{"compound": "Pb5Ta3O12F", "space_group": "P63/m", "method": "HSE06 hybrid DFT", "theoretical smallest direct gap [eV]": 4.73}
{"compound": "WMoC2", "space_group": "P-6m2", "method": "r2SCAN meta-GGA", "magnetic moment [μB per atom]": 0.00}
{"compound": "Nd-Pt-Sn compound NdPtSn", "space_group": "Pnma", "method": "r2SCAN meta-GGA", "ρ_calc [g/cm3]": 10.92, "formation energy ΔEcp relative to the most competing phases [meV/atom]": -116, "DOS(EF) [per eV per atom]": 0.51}
{"compound": "Sc5GeTe4", "space_group": "I4/m", "system": "(110) surface", "method": "DFT (PBEsol)", "surface energy γ [J/m²]": 0.60}
{"compound": "TlNb6Se8", "space_group": "P-3", "method": "r²SCAN+rVV10", "K0 [GPa]": 91}
{"compound": "titanium vanadium carbide (TiV2C3)", "space_group": "C2/m", "system": "(131) surface plane", "method": "the study of adsorption in HSE06+D4 (starting from r²SCAN's structures)", "E_ads(H) from HSE06+D4 [eV]": -0.10, "E_ads(N) from HSE06+D4 [eV]": -0.03, "ΔE_H* − ΔE_N* at the HSE06-D4 level [eV]": -0.07}
{"compound": "lanthanum vanadate (LaVO4)", "space_group": "I41/a", "method": "r2SCAN meta-GGA", "mean atomic volume [Å^3/atom]": 13.5, "measured": "LaVO4 (P21/c): volume 13.91 Å³/atom (diffraction)"}
{"compound": "Li-Rh-In compound LiRhIn4", "space_group": "I4/mcm", "method": "r²SCAN+rVV10", "contribution of {001} to the surface area of the equilibrium crystal shape (ECS) [%]": 13.3}
{"compound": "Ni3Pt4", "space_group": "R3", "system": "(21-31) surface", "method": "DFT (PBEsol)", "surface energy γ [J/m²]": 1.96}
{"compound": "Ti3ZnC2 MAX phase", "method": "r2SCAN meta-GGA", "ρ_calc [g/cm3]": 5.14, "formation energy ΔEcp relative to the most competing phases [meV/atom]": 30, "E_coh [eV atom⁻¹]": 5.89, "DOS(EF) [per eV per atom]": 0.35}
{"compound": "Rb2Sr(SeO3)2", "space_group": "R-3m", "method": "HSE06 hybrid DFT", "theoretical smallest direct gap [eV]": 5.31, "theoretical energy gap including spin-orbit interaction [eV]": 5.14}
{"compound": "K2NiF4-type C2S", "space_group": "I4/mmm", "system": "(001) surface plane", "method": "G0W0@r²SCAN, with the vacuum from r²SCAN", "ionization energy (G0W0) [eV]": 5.62, "electron affinity χ at the G_0W_0 level [eV]": -1.83}
{"compound": "Eu-Mg-Pd compound EuMgPd", "space_group": "Pnma", "method": "r²SCAN+rVV10", "particle elongation (Gibbs–Wulff construction)": 1.03, "flatness of the Wulff polyhedron": 1.02, "proportion of the equilibrium particle surface occupied by the dominant facet type [%]": 22, "area-weighted mean surface energy from the Wulff construction [J/m²]": 0.989, "formation energy at a particle size of 5 nm [eV atom⁻¹]": -0.409, "Wulff shape sphericity Ψ": 0.96}
{"compound": "HfCoAs", "space_group": "Pnma", "method": "r2SCAN meta-GGA", "shear modulus μ [GPa]": 101, "Young modulus [GPa]": 258}
{"compound": "ordered Mg0.2Zn0.8O", "space_group": "I-4m2", "system": "(118) surface plane", "method": "r²SCAN+rVV10", "surface energy γ [J/m²]": 1.62}
{"compound": "Rb2LiGaF6", "space_group": "R-3m", "method": "r²SCAN+rVV10", "magnetic moment [μB per atom]": 0.00}
{"compound": "potassium gold phosphide (K2AuP)", "space_group": "Cmcm", "method": "an optimally tuned hybrid with spin-orbit coupling", "theoretical energy band gap [eV]": 1.69}
{"compound": "Ba4Sn4O11", "space_group": "Amm2", "method": "r2SCAN meta-GGA", "formation enthalpy [eV atom⁻¹]": -2.37}
{"compound": "CaCu5-type lanthanum pentanickel", "system": "(21-31) surface plane", "method": "r2SCAN meta-GGA", "WF [eV]": 3.74, "measured": "LaNi5 (phase not stated): work function 3.47 eV (1200 to 1450 K, thermionic, at maximum emission current, thermionic emission)"}
{"compound": "FeGaTeO6", "space_group": "P-31c", "method": "HSE06 hybrid DFT", "formation enthalpy [eV atom⁻¹]": -1.40}
{"compound": "beryllium cadmium tin phosphide (BeCdSn2P4)", "space_group": "I-4", "method": "r²SCANh", "formation enthalpy [eV atom⁻¹]": -0.22}
{"compound": "indium gallium selenide (InGaSe3)", "space_group": "P61", "method": "r2SCAN meta-GGA", "magnetic moment [μB per atom]": 0.00}
{"compound": "cadmium pyroborate (Cd2B2O5)", "space_group": "P-1", "method": "r2SCAN meta-GGA", "ε∞ (r2SCAN)": 3.23}
{"compound": "Mo-Ru compound MoRu", "space_group": "Cmmm", "method": "r2SCAN meta-GGA", "ρ_calc [g/cm3]": 11.19, "formation energy ΔEcp relative to the most competing phases [meV/atom]": 47, "E_coh [eV atom⁻¹]": 5.95, "DOS(EF) [per eV per atom]": 0.47}